{"formula": "AlAuSc2", "sg": "P4/mmm, #123", "xc": "PET-OMat-S (machine-learned potential)", "bulk modulus [GPa]": 84}
{"formula": "BeTe", "sg": "Cmc21", "xc": "DFT (PBEsol)", "shear modulus (Hill average) [GPa]": 40.48, "Young's modulus (Hill average) [GPa]": 99.18, "highest zone-centre vibration of the computed cell [cm⁻¹]": 526.1, "Poisson's ratio (Hill average)": 0.225, "longitudinal speed of sound in a polycrystal [km/s]": 4.714, "transverse speed of sound in a polycrystal [km/s]": 2.808}
{"formula": "MgAt2", "sg": "P42/nmc, #137", "xc": "HSE06+D3", "lattice constant a [Å]": 4.432, "lattice constant c [Å]": 13.67, "density [g/cm³]": 5.497, "mean distance to the nearest neighbour [Å]": 2.834, "mean distance from Mg to its 4 nearest neighbours [Å]": 2.834}
{"formula": "HfTiAg4Al2", "sg": "P-6m2", "xc": "hybrid DFT (HSE06)", "density of states within about 0.2 eV of the Fermi level [states/eV per atom]": 0.358}
{"formula": "ZnAu2SiSe4", "sg": "I-4, #82", "xc": "DFT (PBEsol)", "formation energy [eV per atom]": -0.2}
{"formula": "TiHf2Sb", "sg": "P4/mmm, #123", "xc": "DFT (PBEsol)", "formation energy [eV per atom]": -0.3}
{"formula": "AlCoIrTi", "sg": "F-43m, #216", "case": "same cell size and shape as HfIrCoAl", "xc": "MN12-SX", "density of states within about 0.2 eV of the Fermi level [states/eV per atom]": 0.211, "spin polarisation near the Fermi level [%]": 100, "largest spin moment on one atom [μB]": 1.746}
{"formula": "AlTiNb", "sg": "Imma, #74", "xc": "PET-OMat-S (machine-learned potential)", "bulk modulus [GPa]": 131}
{"formula": "FeCo3Pt2", "sg": "P2/m", "xc": "DFT (r2SCAN)", "formation energy [eV per atom]": -0.1}
{"formula": "Cd2SO", "sg": "Cm", "xc": "DFT (LDA)", "volume [Å³ per atom]": 19}
{"formula": "LaScIn2O6", "sg": "R-3", "case": "+0.8% uniaxial strain along [11-20]", "xc": "r2SCAN+rVV10", "energy relative to the unstrained cell [meV/atom]": 0.544, "uniaxial stress, positive in tension [GPa]": 1.454}
{"formula": "RbK3Ge2As4", "sg": "Cm, #8", "case": "uniaxial [100] strain of +2%, laterally clamped", "xc": "DFT (r2SCAN)", "remark": "doubtful", "static dielectric constant": 11}
{"formula": "AuCuCa2N", "sg": "P4/mmm, #123", "xc": "DFT (LDA)", "calculated band gap [eV]": 0.0}
{"formula": "Mo2V3", "sg": "R-3m, #166", "case": "under an applied pressure of 12 GPa", "xc": "PET-OMat-S (machine-learned potential)", "volume [Å³ per atom]": 14}
{"formula": "InB3N4", "sg": "P-43m, #215", "xc": "GW (G0W0@PBEsol)", "calculated band gap [eV]": 4.6}
{"formula": "NiCs2F5", "sg": "P4/mmm, #123", "case": "uniaxial strain ∥ [001]: -3.6%", "xc": "hybrid DFT (HSE06)", "lattice constant a [Å]": 6.531, "lattice constant c [Å]": 3.978, "density [g/cm³]": 4.106, "mean distance to the nearest neighbour [Å]": 2.154, "shortest distance from Cs to its first shell of neighbours [Å]": 3.087, "longest distance from Cs to its first shell of neighbours [Å]": 3.265}
{"formula": "LaAsO3", "sg": "R3m, #160", "xc": "DFT (PBEsol)", "volume [Å³ per atom]": 20}
{"formula": "In5N2As3", "sg": "Imm2, #44", "xc": "DFT (r2SCAN)", "density [g/cm³]": 6.108, "mean distance to the nearest neighbour [Å]": 2.323, "lattice constant a [Å]": 3.980, "lattice constant b [Å]": 20.06, "lattice constant c [Å]": 5.630, "mean distance from the In site to its first shell of neighbours [Å]": 2.231}
{"formula": "zinc blende CuO", "case": "uniaxial strain ∥ [110]: +1.2%", "xc": "DFT (LDA)", "remark": "without LO-TO splitting", "highest zone-center phonon [cm⁻¹]": 384, "measured": "unstrained CuO (monoclinic tenorite, C2/c): highest zone-centre phonon 633.5 cm⁻¹ (powder, in situ Raman)"}
{"formula": "SnAg2MgS4", "sg": "I-4, #82", "xc": "vdW-DF-cx", "electron effective mass [electron masses]": 0.15}
{"formula": "CaKI3", "sg": "Cmcm, #63", "xc": "DFT (PBEsol)", "volume [Å³ per atom]": 39}
{"formula": "SnS2", "sg": "Pna21, #33", "xc": "DD-PBE0", "calculated band gap [eV]": 3.1, "measured": "SnS2 (P-3m1): band gap 2.22 eV (single crystal, n-type, grown by chlorine vapor transport)"}
{"formula": "AgFrF5", "sg": "C2/m, #12", "case": "(010) biaxial strain, ε = +1%", "xc": "DFT (r2SCAN)", "remark": "without LO-TO splitting", "highest zone-center phonon [cm⁻¹]": 601}
{"formula": "ZnAgCu2", "sg": "P4/mmm, #123", "xc": "hybrid DFT (HSE06)", "remark": "doubtful: it relaxed to a cell whose proportions differ from the given one's by over 8%", "density of states within about 0.2 eV of the Fermi level [states/eV per atom]": 0.232, "mean Fermi velocity [10⁵ m/s]": 13.16}
{"formula": "α-As", "xc": "PET-OMAD-S (machine-learned potential)", "remark": "without LO-TO splitting", "highest zone-center phonon [cm⁻¹]": 232, "measured": "highest zone-centre phonon 257 cm⁻¹ (A1g mode, crystalline arsenic, Raman)"}
{"formula": "IrMoSr", "sg": "P4/nmm, #129", "xc": "DFT (PBEsol)", "density of states within about 0.2 eV of the Fermi level [states/eV per atom]": 0.841, "shear modulus (Hill average) [GPa]": 32.40, "Young's modulus (Hill average) [GPa]": 85.37, "elastic constant C11 [GPa]": 179.2, "elastic constant C12 [GPa]": 80.69, "elastic constant C13 [GPa]": 51.41}
{"formula": "CuNa2RbO2", "sg": "I4/mmm, #139", "xc": "AM05", "lowest optical phonon at the zone centre (negative if imaginary) [cm⁻¹]": 44.94}
{"formula": "MgCu2SiS4", "sg": "I-42m", "case": "+2.25% biaxial strain in the (001) plane, other dimensions held", "xc": "r2SCAN+D3(BJ)", "energy relative to the unstrained cell [meV/atom]": 10.57, "mean in-plane stress, positive in tension [GPa]": 3.916}
{"formula": "GaAgZn2Ba", "sg": "I4mm, #107", "xc": "DFT (PBEsol)", "formation energy [eV per atom]": -0.3}
{"formula": "TiTa4Mo", "sg": "C2/m", "xc": "DFT (r2SCAN)", "lattice constant a [Å]": 10.29, "lattice constant b [Å]": 3.227, "lattice constant c [Å]": 6.626, "density [g/cm³]": 13.79, "mean distance to the nearest neighbour [Å]": 2.773, "β of the conventional cell [°]": 108.3}
{"formula": "MgZn4Te5", "sg": "I-4m2", "xc": "MACE-MPA-0 (machine-learned potential)", "formation energy [eV per atom]": -0.6}
{"formula": "Cd3BeTe3S", "sg": "Cm, #8", "xc": "PET-MAD-S 1.6 (machine-learned potential)", "lowest optical phonon at the zone centre (negative if imaginary) [cm⁻¹]": 47.12}